First-principles data

With PET-OMat-S (machine-learned potential), we obtain for Mg₂Ni₃Si Laves phase a volume per atom of 13.2 Å3/atom.

Calculations on rhombohedral Te₂Se (No. 160) (under an applied pressure of 1 GPa) with r²SCAN+D3(BJ) yield a volume per atom of 29.8 Å3/atom.

With GGA-PBEsol, we obtain for trigonal In₃As₂Sb (No. 157) a volume per atom of 30.3 Å3/atom.

Calculations on hexagonal Sr₄PdCuZn₂ (No. 187) with HSE06+D3(BJ) yield a volume per atom of 31.6 Å3/atom.

With r²SCAN, we obtain for Sb4SeTe5 (Imm2) (at 1.5 GPa) a volume per atom of 30.0 Å3/atom.

Calculations on tetragonal ordered Sr₀.₅Ca₀.₅Co₂C₂ (No. 97) with r²SCAN yield a volume per atom of 15.1 Å3/atom.

Calculations on PuB12 (Fm-3m) with GGA-PBEsol yield a volume per atom of 7.8 Å3/atom.

Calculations on L11 PtCo with GGA-PBEsol yield a volume per atom of 13.0 Å3/atom. In experiments on PtCo (P4/mmm), the volume is 13.34 Å³/atom (diffraction).